C26H16S2 (P2/c): theory against experiment

Volume: calculated: r²SCAN+D3(BJ) 10.19 Å³/atom; r²SCAN+D4 10.29 Å³/atom; rVV10 10.2 Å³/atom | measured: 10.57 Å³/atom (173 K, diffraction)